Simulation summary

compound	space group	system	functional	remark	result	measured
AgBr₃Pb	Pm	+2.4% biaxial strain in the (001) plane, other dimensions held	HSE06+BSE	-	refractive index at λ = 589 nm from the Bethe–Salpeter equation 2.343	-
HBr phase III	Cmc21	at 1.5 GPa	HSE06+D3	-	lattice parameter along the a axis 6.017 Å; length of lattice vector b 5.053 Å; c 5.331 Å; density ρ 3.316 g/cm³; mean NN distance 1.445 Å; minimum first-shell coordination distance d_min of H 1.445 Å	HBr (Cmc21): a = 6.12, b = 5.44, c = 5.614 Å (diffraction, on the paper's own axes); HBr (cubic, Fm-3m) at ambient pressure: density = 2.78 g/cm³ (100 K)
rhombohedral LaFeO3	R-3c	-	DFT-r2SCAN	-	mean atomic volume 12.2 A^3/atom	LaFeO3 (Pnma): volume = 12.10 Å³/atom (50 K, diffraction)
Ge₃Y	Cmcm	-1% uniaxial strain along [010]	DFT-r2SCAN	-	lowest ω_opt(Γ) (< 0 if imaginary) 54.89 cm^-1	-
Rh4As4SeS3	Cm	-	MACE-MPA-0+D3(BJ) (machine-learned potential)	-	Hill-averaged shear modulus G_H 78.93 GPa; Young's modulus (Voigt–Reuss–Hill average) 205.2 GPa; frequency of the highest optical mode at Γ in the computed cell 325.2 cm^-1; energy of mixing ΔE_mix (reference states: RhAsS and RhAsSe, both in space group Pmn21) 6.762 meV/atom; ν (Hill average) 0.300; longitudinal wave velocity of the polycrystalline aggregate 6.213 km s⁻¹	-
ordered Cd₀.₅Hg₀.₅S₀.₂₅Se₀.₇₅	P3m1	-	TASK	-	CBM effective mass 0.08 m₀	-
ordered Zn₀.₅Cd₀.₅Se	Cm	at 1 GPa	DFT-HSE06	-	mean atomic volume 25.5 A^3/atom	-
AlMgPt₂	I4/mmm	on the lattice of MgPt2In	MACE-MPA-0 (machine-learned potential)	-	lowest ω_opt(Γ) (< 0 if imaginary) 35.75 cm^-1	-
SSeTeZn₃	Cm	+1.12% shear strain between [001] and [010]	DFT-PBEsol	-	calculated band-gap energy 1.06 eV	-
alpha-O₃SiSr	-	-	MACE-MPA-0 (machine-learned potential)	-	mean atomic volume 15.5 A^3/atom	volume = 14.92 Å³/atom (293 K, diffraction)
Co₂NiSi₃	C2/m	-	DFT-HSE06	-	formation energy -0.21 eV/atom	-
CaMg₅P₄	P3̄m1	+0.8% biaxial strain in the (0001) plane	DFT-r2SCAN	-	lattice parameter along the a axis 4.221 Å; c 13.43 Å; density ρ 2.288 g/cm³; mean NN distance 2.632 Å; minimum first-shell coordination distance d_min of Ca 3.010 Å; distance from Ca to its farthest first-shell neighbor 3.010 Å	-
Ag₂BGaS₄	I4̄	-	DFT-HSE06	-	directionally averaged hole effective mass (harmonic mean) 0.811 m₀	-
CsI₂	C2/m	-	DD-r²SCANH	-	calculated band-gap energy 3.20 eV	-
AgAsCdS₄	I4̄	on the lattice of AgZnAsS4	DFT-PBEsol	-	calculated band-gap energy 1.35 eV	-
Ca₂Ga₃Ru	R3̄m	-	PET-OMat-S (machine-learned potential)	without LO-TO splitting	highest Γ-point phonon frequency 226 cm^-1	-
Au₂LaPt₃	Cmmm	-	DFT-HSE06	-	mean atomic volume 19.6 A^3/atom	-
zinc-blende SZn	F4̄3m	-	DFT (LDA)	-	ν (Hill average) 0.313; longitudinal wave velocity of the polycrystalline aggregate 5.623 km s⁻¹; polycrystalline transverse sound velocity 2.936 km s⁻¹; Debye temperature from elastic constants 368.4 K	Poisson's ratio = 0.28 (Cleartran), longitudinal speed of sound = 5.51 km/s (β), transverse speed of sound = 2.776 km/s (295 K, Voigt-Reuss-Hill average of measured elastic constants), Debye temperature = 315 K (zincblende)
Cu2CaCl4	P-42m	-	PET-OMAD-S (machine-learned potential)	-	elastic stiffness constant C11 26.75 GPa; elastic stiffness constant C12 20.57 GPa; elastic stiffness constant C13 17.05 GPa; elastic stiffness constant C33 24.26 GPa; elastic stiffness constant C44 -8.47 GPa	-
CuPt₂Ta	Pmmm	-	DFT-HSE06	-	electronic DOS in a window of about ±0.2 eV centered on the Fermi energy 0.360 states/eV per atom; mean magnitude of the group velocity on the Fermi surface 7.430 10⁵ m/s	-
high-temperature BaGeO₃	-	-	DD-RSH-CAM	-	calculated band-gap energy 7.64 eV	-
BeCu₂GeSSe₃	Cm	-	PET-OMAD-S (machine-learned potential)	-	bulk modulus B 74 GPa	-
AsBa₂O₃S₃Sc	Fmm2	-	DFT-HSE06	-	calculated band-gap energy 2.20 eV	-
Ga₃In₃S₂SeTe₃	P1	-	r²SCAN+D3(BJ)	-	directionally averaged hole effective mass (harmonic mean) 0.296 m₀; frequency of the highest optical mode at Γ in the computed cell 303.1 cm^-1; energy of mixing ΔE_mix (reference states: InGaSeTe and InGaSTe, both in space group Cm) -0.152 meV/atom	-
Al₂Ga₃Sc	P3̄m1	on the lattice of YGa3Al2	DFT-r2SCAN	-	calculated band-gap energy 0.00 eV	-
C₆CdCs₂FeN₆	Fm3̄m	at 2 GPa	DFT-PBEsol	-	mean atomic volume 18.4 A^3/atom	-
AlCdLa₂	Cmmm	-	DFT-r2SCAN	-	calculated band-gap energy 0.00 eV	-
NaSbW2O8	I-4	-	r²SCAN0	-	mean atomic volume 12.6 A^3/atom	-
Mg3GeC2N6	C2/m	-	DFT (LDA)	-	bulk modulus B 91 GPa	-
BaOTeZn	Cmcm	-	DFT-PBEsol	doubtful	CBM effective mass 0.20 m₀	-
Br₂CdClK	P2₁/m	on the lattice of RbCdClBr2	DFT-PBEsol	without LO-TO splitting	highest Γ-point phonon frequency 234 cm^-1	-
Pd6Au2Mg3Cd	I4mm	-	DFT-PBEsol	-	lowest ω_opt(Γ) (< 0 if imaginary) 17.70 cm^-1	-